DFT results

According to r2SCAN+D4, rock salt AgI has a V/N of 28.2 A^3/atom. In the lab, AgI (P6mm) shows a volume of 34.45 Å³/atom (diffraction).